First-principles data

Formula, Space group, Method, Calculated lowest direct bandgap [eV], experiment
double perovskite Ba2ScTaO6, Fm-3m, HSE06, 4.68, "band gap 4.66 eV (powder, diffuse reflectance)"
ZnTh2TiP2N8, C2, HSE06, 2.78, -